formula & symmetry & case & lab value & method & remark & result \\
\hline
LaSi$_{2}$TaO$_{8}$ & #119 & - & - & SevenNet-0+D3(BJ) (machine-learned potential) & - & Voigt–Reuss–Hill shear modulus 64.09 GPa; Young's modulus (Voigt–Reuss–Hill average) 173.0 GPa; C$_{11}$ 349.5 GPa; C$_{12}$ 67.51 GPa; C$_{13}$ 128.2 GPa; C$_{33}$ 389.9 GPa \\
tin selenide (SnSe) & - & two-dimensional crystal & - & MACE-MPA-0 (machine-learned potential) & without LO-TO splitting & highest optical phonon frequency at Γ 182 cm⁻¹ \\
Sc$_{2}$BN$_{3}$ & #164 & - & - & PET-OMat-S (machine-learned potential) & without LO-TO splitting & highest optical phonon frequency at Γ 731 cm⁻¹ \\
titanium niobium carbide (TiNbC$_{2}$) & #123 & - & - & GGA-PBEsol & - & θ$_{D}$ from elastic constants 872.3 K \\
TiAgGa$_{2}$ intermetallic & #225 & - & - & GGA-PBE & - & longitudinal wave velocity of the polycrystalline aggregate 3.871 km s⁻¹; polycrystalline transverse sound velocity 1.412 km s⁻¹; θ$_{D}$ from elastic constants 186.5 K \\
cobalt aluminum oxide (CoAl$_{4}$O$_{7}$) & #15 & - & - & r²SCAN & - & total magnetic moment per atom 0.25 Bohr magnetons per atom \\
tantalum zirconium molybdenum carbide (Ta$_{2}$Zr$_{3}$MoC$_{6}$) & #156 & - & - & PET-OMAD-S (machine-learned potential) & - & C$_{44}$ 196.2 GPa \\
ordered InTe$_{0.5}$S$_{0.5}$ & #69 & -0.5% biaxial strain parallel to (001) & - & GGA-PBEsol & - & E(ε) − E(0) 0.308 meV/atom; avg. in-plane stress (+ = tension) -0.330 GPa \\
PbHgTe2 & R-3m & - & - & SCAN & - & average DOS within approximately ±0.2 eV of the Fermi level 0.351 states/eV per atom; Fermi-surface average of v$_{F}$ 7.599 10⁵ m/s \\
magnesium hafnium arsenide (MgHfAs$_{2}$) & #166 & - & - & DFT-LDA & - & density 7.483 g/cm³; mean nearest-neighbour (NN) spacing 2.686 Å; length of lattice vector a 3.776 Å; c lattice constant 19.02 Å; average nearest-neighbor distance at the 6-coordinate As site 2.695 Å \\
MgScSe$_{2}$I & #119 & [001]–[100] shear strain: +1.5% & - & GGA-PBEsol & - & lowest optical-branch frequency at the BZ center (negative for an imaginary mode) 35.05 cm⁻¹; ε$_{∞}$ (isotropic average) 5.931; n$_{∞}$ (orientational average) 2.435 \\
calcium silver germanide (CaAgGe) & #189 & - & - & GGA-PBEsol & - & atomic volume 20.7 Å3/atom \\
t-ZrO$_{2}$ & - & - & volume 11.16 Å³/atom (diffraction) & SevenNet-l3i5 (machine-learned potential) & - & atomic volume 11.7 Å3/atom \\
covellite CuS & #194 & - & - & r²SCAN & - & average DOS within approximately ±0.4 eV of the Fermi level 0.309 states/eV per atom \\
L10 PtFe & P4/mmm & - & ordered moment 2.8 μB (for Fe, by neutron diffraction, on a bulk sample) & GGA-PBE & - & average DOS within approximately ±0.2 eV of the Fermi level 0.675 states/eV per atom; Fermi-surface average of v$_{F}$ 4.949 10⁵ m/s; spin polarization around the Fermi energy -46.74 %; highest spin moment of any atom 3.154 μ_B \\
ordered CdHf$_{0.5}$Ti$_{0.5}$O$_{3}$ & #146 & +1% biaxial strain parallel to (0001) & - & GGA-PBEsol & - & strain perpendicular to the (0001) plane -1.139 % \\
luzonite Ga$_{0.75}$Al$_{0.25}$As & - & +2.4% biaxial strain parallel to (001) & - & r²SCAN & - & harmonic average of the effective mass of holes over crystal directions 0.133 m0; E(ε) − E(0) 9.526 meV/atom; avg. in-plane stress (+ = tension) 2.722 GPa \\
indium aluminum oxide (InAlO$_{3}$) & #160 & same cell size and shape as GaAlO$_{3}$ & - & PBE+D3(BJ) & doubtful & ε$_{∞}$ (isotropic average) 5.996; n$_{∞}$ (orientational average) 2.449 \\
iron chloride (FeCl$_{2}$) & - & two-dimensional crystal & - & GGA-PBEsol & - & mean nearest-neighbour (NN) spacing 2.429 Å; vertical distance between the top and bottom atoms 2.809 Å; length of lattice vector a 3.433 Å; average nearest-neighbor distance at the 6-coordinate Fe site 2.429 Å \\
Ca1 Mo1 O6 Sn1 & P312 & - & - & GGA-PBE & - & formation energy -2.08 eV per atom \\
MoW$_{5}$ intermetallic & #65 & external pressure of 3 GPa & - & GGA-PBE & - & average DOS within approximately ±0.2 eV of the Fermi level 0.494 states/eV per atom \\
ordered Sc$_{0.5}$In$_{0.5}$N & #166 & +1.6% biaxial strain parallel to (0001) & - & GGA-PBEsol & - & length of lattice vector a 3.300 Å; c lattice constant 15.41 Å; density 6.435 g/cm³; mean nearest-neighbour (NN) spacing 2.279 Å; minimum distance from In to its nearest neighbors 2.337 Å; distance from indium to the furthest atom in its first coordination sphere 2.337 Å \\
tantalum oxide (Ta$_{2}$O$_{5}$) & #59 & - & Ta2O5 (phase not stated): band gap 3.9 eV & HSE06@PBE & - & theoretical bandgap energy 4.09 eV \\
α-TiNBr & #59 & +1.5% biaxial strain parallel to (001) & - & LDA+U & doubtful & effective mass of electrons 0.40 m0 \\